Computed values

Mn$_{2}$GaSi (Pmn2$_{1}$) (spins alternating (100) planes) was studied in DFT (PBE), where its density of states within about 0.2 eV of the Fermi level equals 0.767 states/eV per atom, its largest spin moment on one atom equals 1.749 μB and its energy relative to the ferromagnetic start equals 37.07 meV per Mn atom. Within DFT (PBEsol), cubic calcium fluoride (+2.4% biaxial strain in the (001) plane) is found to have a lowest optical phonon at the zone centre (negative if imaginary) of 225.4 cm⁻¹ and a mean electronic relative permittivity of 2.294. In the lab, unstrained CaF2 (Fm-3m) shows an electronic permittivity of 2.06. MgEu (Pm$\bar{3}$m) (-1% uniaxial strain along [001]) was studied in PET-OMat-S (machine-learned potential), where its volume equals 32 Å³ per atom. Within DFT (PBEsol), Co2FeGa (Fm-3m) is found to have an elastic Debye temperature of 491.7 K. InGaAsSb (Pmm2) was studied in r2SCAN meta-GGA, where its formation energy equals -0.3 eV per atom. Cs2PbPBr (Cmmm) was studied in DFT-LDA (remark: without LO-TO splitting), where its highest zone-center phonon frequency equals 233 cm⁻¹. fluorite-type PtSn$_{2}$ was studied in DFT (PBEsol), where its formation energy equals -0.4 eV per atom. Within DFT (PBEsol), Co$_{4}$S$_{5}$F$_{3}$ (Imm2) is found to have a net magnetic moment of 0.4 μB per atom. Mo7CrN8 (Pmm2) was studied in DFT (PBEsol), where its lattice constant a equals 2.811 Å, its lattice constant b equals 11.21 Å, its lattice constant c equals 4.869 Å, its density equals 9.046 g/cm³, its mean distance to the nearest neighbour equals 2.115 Å and its shortest distance from Mo to its first shell of neighbours equals 2.103 Å. Al5BN6 (P3m1) was studied in HSEsol, where its calculated smallest direct gap equals 5.465 eV. Within AM05, HfW$_{2}$MoN$_{4}$ (P3m1) (+4.5% shear strain between [1-100] and [11-20]) is found to have a density of states within about 0.2 eV of the Fermi level of 0.364 states/eV per atom. lead chloride (P6$_{3}$mc) was studied in rev-vdW-DF2 (remark: doubtful), where its lattice constant c equals 10.98 Å. La2LuAl3O9 (Cmmm) was studied in DFT (PBE), where its hole mass (harmonic mean over directions) equals 0.870 m_e. Within DFT (PBE), silicon (P6$_{3}$/mmc) is found to have a volume of 15 Å³ per atom. Measurements on Si (Fd-3m) find a volume of 20.02 Å³/atom (298 K, diffraction). Within DFT-LDA, Ni2Cu3Al3 (C2/m) is found to have a density of states within about 0.2 eV of the Fermi level of 0.324 states/eV per atom. MnAuNiIn (P4/nmm) was studied in DFT (PBEsol), where its volume equals 15 Å³ per atom.